Fe4Ta2O9 (P-3c1): theory against experiment

### Lattice constant c
| source | value | notes |
|---|---|---|
| DFT (PBE) | 14.34 Å | calculated |
| measured | 14.238 Å | trigonal corundum-derived, 296 K, powder XRD |

### Lattice constant a
| source | value | notes |
|---|---|---|
| DFT (PBE) | 5.212 Å | calculated |
| measured | 5.232 Å | trigonal corundum-derived, 296 K, powder XRD |